DFT results

Compound; Space group; Method; Remark; Formation enthalpy [eV per atom]; observed
M'-yttrium tantalate; P2/c, No. 13; GGA-PBE; -; -3.3; formation enthalpy -3.571 eV/atom (M' monoclinic, powder, 298 K, oxide melt solution calorimetry with literature oxide enthalpies)
Sn2SiGeO8; Immm, No. 71; GGA-PBE; -; -1.8; -
Cu5PdP2As2; Fmm2; DFT-LDA; doubtful: it includes the strain energy of another functional's geometry; 0.0; -
ordered In0.6Al0.4Sb; Imm2, No. 44; r²SCAN; doubtful: it includes the strain energy of another functional's geometry; -0.2; -
AlIn2Ga3Sb6; P31m, No. 157; revPBE; doubtful: it includes the strain energy of another functional's geometry; -0.1; -
Hf3SiO8; Immm; GGA-PBEsol; -; -3.2; -
GeTiSn2O8; R3m, No. 160; MACE-MPA-0 (machine-learned potential); -; -1.9; -
Al2B2PN3; P-6m2, No. 187; r²SCAN; doubtful: it includes the strain energy of another functional's geometry; 0.9; -